DFT results

revPBE gives Fe2PtNi5 (P4/mmm) a N(E) within ~0.2 eV of E_F of 0.761 states/eV per atom, a spin polarization near the Fermi level of -59.74 % and a highest spin moment of any atom of 2.970 μB.

DFT (PBEsol) gives WP2 (Cmc21) (+1% biaxial strain in the (100) plane) a N(E) within ~0.2 eV of E_F of 0.180 states/eV per atom.

DFT (PBEsol) gives NbRuO4 (Cmmm) (using the VNbO4 cell parameters) a N(E) within ~0.2 eV of E_F of 0.542 states/eV per atom, a spin polarization near the Fermi level of -32.95 % and a highest spin moment of any atom of 0.675 μB.

DFT (PBEsol) gives iron monoaluminide (Pm-3m) (pressurized to 5 GPa) a N(E) within ~0.2 eV of E_F of 1.045 states/eV per atom, a Fermi-surface average of v_F of 3.348 10⁵ m/s, a spin polarization near the Fermi level of -69.81 %, a highest spin moment of any atom of 0.674 μB, an isotropically averaged Drude plasma energy of 6.059 eV and an orientationally averaged ρλ figure of merit of 5.818 10⁻¹⁶ Ω m². In experiments on FeAl (Pm-3m) at ambient pressure, the ordered moment is 0 μB (for Fe).